{"compound": "wurtzite HgS", "method": "PBEsol", "elastic constant C44 [GPa]": 13.19, "ν (Hill average)": 0.379, "isotropic aggregate VP [km s⁻¹]": 3.264, "transverse elastic wave velocity in the polycrystal [km s⁻¹]": 1.440, "Debye temperature from elastic wave velocities [K]": 164.3, "measured": "HgS (cinnabar, P3121): longitudinal speed of sound 2.4 km/s, transverse speed of sound 1.27 km/s; HgS (phase not stated): Debye temperature 152 K (calorimetric, extrapolated to 0 K)"}
{"compound": "trigonal B2AlN3", "space_group": "P3m1", "method": "PET-OMAD-S (machine-learned potential)", "elastic constant C44 [GPa]": 156.8, "ν (Hill average)": 0.220, "calculated Vickers hardness (empirical relation) [GPa]": 29.37, "isotropic aggregate VP [km s⁻¹]": 12.63, "transverse elastic wave velocity in the polycrystal [km s⁻¹]": 7.566, "Debye temperature from elastic wave velocities [K]": 1280}
{"compound": "Bi-I", "system": "at 1 GPa", "method": "PBEsol", "elastic constant C44 [GPa]": 16.11, "ν (Hill average)": 0.330, "isotropic aggregate VP [km s⁻¹]": 2.574, "transverse elastic wave velocity in the polycrystal [km s⁻¹]": 1.297, "Debye temperature from elastic wave velocities [K]": 134.1, "measured": "Bi (R-3m) at ambient pressure: C44 10.84 GPa (single crystal, 298 K), Poisson's ratio 0.33 (polycrystal, 295 K), longitudinal speed of sound 2200 m/s (polycrystal), transverse speed of sound 1.1 km/s (293 K, isotropic solid), Debye temperature 119 K (0 K)"}
{"compound": "MgZnSe2", "space_group": "P-4m2", "method": "PET-MAD-S 1.6 (machine-learned potential)", "elastic constant C44 [GPa]": 30.54, "ν (Hill average)": 0.315, "isotropic aggregate VP [km s⁻¹]": 4.471, "transverse elastic wave velocity in the polycrystal [km s⁻¹]": 2.322, "Debye temperature from elastic wave velocities [K]": 266.4}
{"compound": "hexagonal Al2CGe", "space_group": "P6_3/mmc", "method": "PBEsol", "elastic constant C44 [GPa]": 39.23, "ν (Hill average)": 0.252, "isotropic aggregate VP [km s⁻¹]": 7.151, "transverse elastic wave velocity in the polycrystal [km s⁻¹]": 4.116, "Debye temperature from elastic wave velocities [K]": 577.2}
{"compound": "ZrRuNiSi2", "space_group": "I-4m2", "method": "SevenNet-0 (machine-learned potential)", "elastic constant C44 [GPa]": 42.57, "ν (Hill average)": 0.386, "isotropic aggregate VP [km s⁻¹]": 5.749, "transverse elastic wave velocity in the polycrystal [km s⁻¹]": 2.476, "Debye temperature from elastic wave velocities [K]": 339.1}
{"compound": "MgHgZnTe3", "space_group": "P3m1", "method": "PET-OMAD-S (machine-learned potential)", "elastic constant C44 [GPa]": 10.84, "ν (Hill average)": 0.354, "isotropic aggregate VP [km s⁻¹]": 3.134, "transverse elastic wave velocity in the polycrystal [km s⁻¹]": 1.492, "Debye temperature from elastic wave velocities [K]": 157.5}
{"compound": "tetragonal Ga3NAs2", "space_group": "I-4m2", "method": "PBEsol", "elastic constant C44 [GPa]": 59.20, "ν (Hill average)": 0.275, "calculated Vickers hardness (empirical relation) [GPa]": 7.222, "isotropic aggregate VP [km s⁻¹]": 5.232, "transverse elastic wave velocity in the polycrystal [km s⁻¹]": 2.914, "Debye temperature from elastic wave velocities [K]": 366.4}
{"compound": "MgGeO3 ilmenite", "method": "PET-OMAD-S (machine-learned potential)", "elastic constant C44 [GPa]": 81.61, "ω_max(Γ) of the simulation cell [cm-1]": 682.4, "ν (Hill average)": 0.269, "isotropic aggregate VP [km s⁻¹]": 7.817, "transverse elastic wave velocity in the polycrystal [km s⁻¹]": 4.395, "Debye temperature from elastic wave velocities [K]": 680.6, "measured": "longitudinal speed of sound 7.97 km/s (ilmenite structure, polycrystal), transverse speed of sound 4.21 km/s (ilmenite structure, polycrystal)"}
{"compound": "rhombohedral PbSnSeTe", "space_group": "R3m", "method": "PET-OMAD-S (machine-learned potential)", "elastic constant C44 [GPa]": 37.49, "ν (Hill average)": 0.334, "isotropic aggregate VP [km s⁻¹]": 3.015, "transverse elastic wave velocity in the polycrystal [km s⁻¹]": 1.505, "Debye temperature from elastic wave velocities [K]": 162.3, "measured": "PbSnSeTe (alloy, Fm-3m): Debye temperature 180 K (from elastic constants, from measured sound speeds)"}
{"compound": "tetragonal Ti2WAl5", "space_group": "P4/mmm", "method": "EAM (force field)", "elastic constant C44 [GPa]": 31.22, "ν (Hill average)": 0.370}
{"compound": "cubic Ni2AgGe", "space_group": "Fm-3m", "method": "PBEsol", "elastic constant C44 [GPa]": 15.64, "ν (Hill average)": 0.474, "isotropic aggregate VP [km s⁻¹]": 4.390, "transverse elastic wave velocity in the polycrystal [km s⁻¹]": 0.974, "Debye temperature from elastic wave velocities [K]": 141.9}